DFT results

| Compound | Space group | Functional | Result | lab value |
|---|---|---|---|---|
| NbPt | P4/mmm, no. 123 | r²SCAN | formation energy -0.71 eV/atom | - |
| Li3TaO4 | I-43m, no. 217 | DD-r2SCANH with spin-orbit coupling | calculated band gap 7.46 eV | Li3TaO4 (alloy, Fm-3m): band gap 4.65 eV |